* Cd3Y (Fm-3m): SevenNet-0 (machine-learned potential) longitudinal wave velocity of the polycrystalline aggregate 2.983 km/s, shear sound speed (polycrystalline) 1.132 km/s, Debye temperature ΘD from the average sound velocity 133.8 K
* zinc-blende CdTe: Stillinger-Weber (force field) longitudinal wave velocity of the polycrystalline aggregate 3.435 km/s, shear sound speed (polycrystalline) 1.843 km/s, Debye temperature ΘD from the average sound velocity 189.2 K [measured: longitudinal speed of sound = 3.08 km/s, transverse speed of sound = 1.7 km/s (zincblende, 300 K), Debye temperature = 163 K (sphalerite, 0 K)]
* wurtzite SiGe (P63mc): r²SCAN+rVV10 longitudinal wave velocity of the polycrystalline aggregate 6.580 km/s, shear sound speed (polycrystalline) 4.009 km/s, Debye temperature ΘD from the average sound velocity 476.7 K
* NbZn3 (Pm-3m), on the lattice of MnZn3: MACE-MPA-0 (machine-learned potential) longitudinal wave velocity of the polycrystalline aggregate 6.537 km/s, shear sound speed (polycrystalline) 3.496 km/s, Debye temperature ΘD from the average sound velocity 480.9 K
* AlMoNiW (F-43m): EAM (force field) longitudinal wave velocity of the polycrystalline aggregate 4.529 km/s, shear sound speed (polycrystalline) 2.092 km/s, Debye temperature ΘD from the average sound velocity 281.7 K
* MgO (Fm-3m): PET-OMAD-S (machine-learned potential) longitudinal wave velocity of the polycrystalline aggregate 9.657 km/s, shear sound speed (polycrystalline) 5.963 km/s, Debye temperature ΘD from the average sound velocity 928.4 K [measured: longitudinal speed of sound = 9.708 km/s (rock salt, 298 K, Hill average from single-crystal constants, ultrasonic pulse), transverse speed of sound = 6.041 km/s (periclase, single crystal, 298 K, isotropic average from single-crystal data), Debye temperature = 941 K (periclase, single crystal, 298 K, from elastic constants)]
* B6Co21Pt2 (Fm-3m): MACE-MPA-0 (machine-learned potential) longitudinal wave velocity of the polycrystalline aggregate 6.183 km/s, shear sound speed (polycrystalline) 3.102 km/s, Debye temperature ΘD from the average sound velocity 479.5 K
* wurtzite AgBr (P63mc): GGA-PBEsol (remark: doubtful) longitudinal wave velocity of the polycrystalline aggregate 2.781 km/s [measured: AgBr (Fm-3m): longitudinal speed of sound = 2.9 km/s]
* O4PbSi (F-43m): SevenNet-0 (machine-learned potential) longitudinal wave velocity of the polycrystalline aggregate 4.695 km/s, shear sound speed (polycrystalline) 1.883 km/s, Debye temperature ΘD from the average sound velocity 217.0 K
* rock-salt SZn (Fm-3m): MACE-MPA-0 (machine-learned potential) longitudinal wave velocity of the polycrystalline aggregate 5.461 km/s, shear sound speed (polycrystalline) 3.072 km/s, Debye temperature ΘD from the average sound velocity 399.7 K [measured: SZn (F-43m): transverse speed of sound = 2.78 km/s (from the shear modulus and density); SZn (sphalerite, F-43m): longitudinal speed of sound = 5.36 km/s; SZn (zincblende, F-43m): Debye temperature = 315 K]
* L12 PdAu3 (Pm-3m): PET-OMat-S (machine-learned potential) longitudinal wave velocity of the polycrystalline aggregate 3.214 km/s, shear sound speed (polycrystalline) 1.167 km/s, Debye temperature ΘD from the average sound velocity 152.9 K
* AlAuGa (F-43m): SevenNet-l3i5 (machine-learned potential) longitudinal wave velocity of the polycrystalline aggregate 3.379 km/s, shear sound speed (polycrystalline) 1.073 km/s, Debye temperature ΘD from the average sound velocity 135.9 K